Computed values

1. Sr3AlAs3 in Cmce, uniaxial strain ∥ [100]: -4.5%: r²SCAN longest Sr–X distance (X = first-shell neighbor) 3.712 angstrom, average transverse strain 1.144 %
2. titania (TiO2) in Pnma, +0.75% shear, axes [100] and [010]: GGA-PBEsol (remark: without LO-TO splitting) top zone-centre optical mode 1008 1/cm; vs expt.: unstrained TiO2 (rutile, P42/mnm): highest zone-centre phonon 826 cm⁻¹ (Raman-active B2g mode)
3. La2GaBO6 in Fm-3m: MACE-MPA-0 (machine-learned potential) lowest optical phonon frequency at Γ (imaginary shown as negative) -390.8 1/cm
4. ScTaMnCo in P4mm: GGA-PBE magnetic moment per atom 0.05 μB per atom
5. orthorhombic nickel monosilicide in Pnma, 2.5 GPa: GGA-PBEsol density of states within about 0.2 eV of the Fermi energy 0.250 states/eV per atom
6. orthorhombic TiNiSi in Pnma, +1% biaxial strain in the (001) plane: GGA-PBE a-axis lattice constant 6.220 angstrom, unit cell dimension b 3.700 angstrom, cell parameter along the c axis 6.982 angstrom, D_calc 5.565 g cm⁻³, mean nearest-neighbour distance 2.412 angstrom, shortest bond length from Ni to its first coordination sphere 2.315 angstrom; vs expt.: TiNiSi (Pnma): a = 6.148, b = 3.67, c = 7.017 Å (diffraction, on the paper's own axes)
7. Sn7Si5 in P3m1, -3% biaxial strain in the (0001) plane: LAK density of states within about 0.4 eV of the Fermi energy 0.109 states/eV per atom, average in-plane stress (tensile positive) -3.942 GPa
8. GaAl2P2As in Cm, +2% biaxial strain in the (001) plane: r²SCAN theoretical lowest direct bandgap 1.731 eV
9. CdZnO2 in R3m, +1.12% shear strain between [11-20] and [0001]: PET-OMat-S (machine-learned potential) strain energy per atom 0.146 meV/atom, τ_shear 0.262 GPa
10. TaNbCN in Pmm2, biaxially strained by +2.4% in the (010) plane, cell otherwise fixed: PET-OMat-S (machine-learned potential) (remark: without LO-TO splitting) top zone-centre optical mode 575 1/cm
11. TaNbMo6 in P4/mmm, constrained to the TaNbCo6 lattice: GGA-PBEsol mean nearest-neighbour distance 2.526 angstrom, average distance from the Mo site to its 12 nearest neighbors 2.535 angstrom
12. monoclinic tungstic oxide in P21/c: LDA me* 0.40 mₑ; vs expt.: electron mass 0.9 m_e (298 K, approximate value)
13. CdSiCTe in P3m1: GGA-PBEsol volume 21.8 Å^3/atom
14. CdGeSi2O7 in C2: r²SCAN (remark: doubtful) hole eff. mass (directional harmonic avg.) 2.485 mₑ
15. VW2NbS8 in P3m1, +0.75% biaxial strain in the (0001) plane: PBE+D3(BJ) perpendicular strain ε⊥ along the (0001) normal -0.211 %
16. ruthenium monosilicide (RuSi) in P213, constrained to the FeSi lattice: r²SCAN lowest optical phonon frequency at Γ (imaginary shown as negative) 215.2 1/cm